## BaGd2Se3 (C2/m, No. 12), -0.8% isotropic strain within the (100) plane
DFT-r2SCAN results
volume: 27.7 Å³/atom

## FeRhPd2 (P4/mmm)
DFT-r2SCAN results
volume: 14.1 Å³/atom

## Y3NiZn2Al3 (P-62m, No. 189), +2% axial strain in the [0001] direction
vdW-DF2 results
volume: 20.7 Å³/atom

## AgTi7 (Fm-3m, No. 225)
N12 results
volume: 16.7 Å³/atom

## V2Pt3 (Immm), +1.5% biaxial strain in the (100) plane
DFT-PBEsol results
volume: 14.4 Å³/atom

## Ru7Ga3 (C2/m, No. 12)
MACE-MPA-0 (machine-learned potential) results
volume: 14.1 Å³/atom

## GeO2 (C2/m, No. 12)
DFT-PBEsol results
volume: 21.5 Å³/atom
measured: GeO2 (P42/mnm): volume = 9.26 Å³/atom (diffraction)

## Co2Pd3Fe (Pmm2, No. 25), -0.5% axial strain in the [001] direction
MACE-MPA-0 (machine-learned potential) results
volume: 13.6 Å³/atom

## NbW2Pt2Al4 (C222), at 4 GPa
PET-OMAD-S (machine-learned potential) results
volume: 15.0 Å³/atom

## Sc2CuGe3 (P-6m2, No. 187)
DFT (LDA) results
volume: 16.2 Å³/atom

## VNbCN (C2/m), at 9 GPa
DFT-r2SCAN results
volume: 9.8 Å³/atom

## BaMg2Si2O7 (C2/c), +4.5% biaxial strain in the (001) plane
PET-MAD-S 1.6 (machine-learned potential) results
volume: 13.9 Å³/atom
measured: unstrained BaMg2Si2O7 (C2/c): volume = 13.19 Å³/atom (diffraction)